crystal & space group & case & experiment & theory & remark & ω$_{max}$(Γ) [cm-1] \\
\hline
Hf$_2$Mg$_3$Ru & P4/mmm, No. 123 & - & - & DFT-PBEsol & without LO-TO splitting & 250 \\
delafossite AgAlO2 & R-3m & +2.4% biaxial strain in the (10-10) plane & unstrained AgAlO2 (3-layer polytype, R-3m): highest zone-centre phonon = 711 cm⁻¹ (powder, Raman) & DFT-PBEsol & without LO-TO splitting & 648 \\
Zr2PdZn3In2 & P-4m2 & - & - & DFT-PBEsol & without LO-TO splitting & 211 \\
AuK$_4$P$_2$Rb & R$\bar{3}$m, No. 166 & - & - & DFT-PBEsol & without LO-TO splitting & 308 \\
SiC & Imm2 & at 4 GPa & SiC (3-layer polytype, F-43m) at ambient pressure: highest zone-centre phonon = 795 cm⁻¹ (Raman) & DFT-r2SCAN & without LO-TO splitting & 912 \\
CdI2-type O$_2$Pt & - & - & highest zone-centre phonon = 560 cm⁻¹ (α, Eg, highest of Raman-active modes only, Raman scattering) & r2SCAN+D3(BJ) & without LO-TO splitting & 575 \\
As$_2$CdSi & P$\bar{4}$m2, No. 115 & - & - & vdW-DF2 & without LO-TO splitting & 351 \\
ferroelectric LiO$_3$Ta & R3c, No. 161 & +1.6% biaxial strain in the (10-10) plane & - & DFT-PBEsol & without LO-TO splitting & 892 \\
BeCdGe2As4 & I-4 & - & - & PET-OMat-S (machine-learned potential) & without LO-TO splitting & 465 \\
ScAu2Sn & I4/mmm & - & - & rev-vdW-DF2 & without LO-TO splitting & 160 \\
MgMnCo2 & P4/mmm & -1.5% biaxial strain in the (001) plane & - & DFT-r2SCAN & without LO-TO splitting & 299 \\
HgPb$_3$Se$_4$ & P4/mmm, No. 123 & - & - & DFT-HSE06 & without LO-TO splitting & 162 \\